DFT results

Task: estimate the r2SCAN+rVV10 result for GeF2 in P212121 (remark: without LO-TO splitting).
Answer: maximum zone-center phonon frequency (no LO-TO splitting) 549 1/cm

Q: What does r2SCAN give for calcium orthostannate in Pccn (remark: has imaginary modes; without LO-TO splitting)?
A: The maximum zone-center phonon frequency (no LO-TO splitting) is 767 1/cm.

Task: estimate the r2SCAN result for monoclinic gadolinium oxide (remark: without LO-TO splitting).
Answer: maximum zone-center phonon frequency (no LO-TO splitting) 588 1/cm
Experiment gives Gd2O3 (Ia-3) a highest zone-centre phonon of 569 cm⁻¹ (powder, Raman).

Q: What does PBEsol+U give for Ca3Mo2Si3O12 in Ia-3d (remark: without LO-TO splitting)?
A: The maximum zone-center phonon frequency (no LO-TO splitting) is 977 1/cm.

Q: What does r2SCAN+rVV10 give for BaTe3S6 in Cmc21 (remark: has imaginary modes; without LO-TO splitting)?
A: The maximum zone-center phonon frequency (no LO-TO splitting) is 359 1/cm.

Q: What does r2SCAN give for ordered Ba0.5Ca0.5TiO3 in Amm2 (remark: without LO-TO splitting)?
A: The maximum zone-center phonon frequency (no LO-TO splitting) is 805 1/cm.

Task: estimate the r2SCAN result for pyrite-type ruthenium dioxide (remark: without LO-TO splitting).
Answer: maximum zone-center phonon frequency (no LO-TO splitting) 620 1/cm
When RuO2 (rutile, P42/mnm) is measured, the highest zone-centre phonon is 716 cm⁻¹ (single crystal, B2g, highest of Raman-active modes only, Raman scattering).

Task: estimate the r2SCAN result for Ag2In2SiS6 in Cc (remark: without LO-TO splitting).
Answer: maximum zone-center phonon frequency (no LO-TO splitting) 554 1/cm

Task: estimate the r2SCAN result for RbOsF6 in R-3m (remark: has imaginary modes; without LO-TO splitting).
Answer: maximum zone-center phonon frequency (no LO-TO splitting) 680 1/cm

Q: What does r2SCAN+rVV10 give for Ag2HgSnSeS3 in Cm (remark: without LO-TO splitting)?
A: The maximum zone-center phonon frequency (no LO-TO splitting) is 338 1/cm.

Q: What does r2SCAN give for Sr2ScVO6 in Fm-3m (remark: has imaginary modes; without LO-TO splitting)?
A: The maximum zone-center phonon frequency (no LO-TO splitting) is 833 1/cm.

Q: What does r2SCAN+rVV10 give for ordered CdSn0.5Ge0.5As2 in I-4 (remark: without LO-TO splitting)?
A: The maximum zone-center phonon frequency (no LO-TO splitting) is 257 1/cm.

Q: What does r2SCAN+U give for MnGa2TeO8 in Cmmm (remark: without LO-TO splitting)?
A: The maximum zone-center phonon frequency (no LO-TO splitting) is 797 1/cm.

Q: What does r2SCAN give for SbO2F in C2/c (remark: without LO-TO splitting)?
A: The maximum zone-center phonon frequency (no LO-TO splitting) is 860 1/cm.

Task: estimate the r2SCAN result for RbNbB2O6 in Pmn21 (remark: without LO-TO splitting).
Answer: maximum zone-center phonon frequency (no LO-TO splitting) 1516 1/cm

Task: estimate the r2SCAN+U result for iron(III) tantalate in C2/m (remark: without LO-TO splitting).
Answer: maximum zone-center phonon frequency (no LO-TO splitting) 889 1/cm

Task: estimate the r2SCAN result for Y2TiSnO7 in Imma (remark: has imaginary modes; without LO-TO splitting).
Answer: maximum zone-center phonon frequency (no LO-TO splitting) 785 1/cm

Task: estimate the r2SCAN result for Ta2Pt3S8 in Pbam (remark: without LO-TO splitting).
Answer: maximum zone-center phonon frequency (no LO-TO splitting) 408 1/cm

Q: What does r2SCAN give for TiCoBi in F-43m (remark: without LO-TO splitting)?
A: The maximum zone-center phonon frequency (no LO-TO splitting) is 239 1/cm.

Q: What does r2SCAN give for PtSiSb in P21/c (remark: without LO-TO splitting)?
A: The maximum zone-center phonon frequency (no LO-TO splitting) is 432 1/cm.

Q: What does r2SCAN+rVV10 give for InAlSnF6 in Cm (remark: without LO-TO splitting)?
A: The maximum zone-center phonon frequency (no LO-TO splitting) is 604 1/cm.

Q: What does r2SCAN+U give for Ca3CoIrO6 in C2/c (remark: without LO-TO splitting)?
A: The maximum zone-center phonon frequency (no LO-TO splitting) is 681 1/cm.

Task: estimate the r2SCAN+U result for Sc7V9O24 in P1 (remark: without LO-TO splitting).
Answer: maximum zone-center phonon frequency (no LO-TO splitting) 675 1/cm

Task: estimate the r2SCAN result for β-zirconium molybdate (remark: without LO-TO splitting).
Answer: maximum zone-center phonon frequency (no LO-TO splitting) 1026 1/cm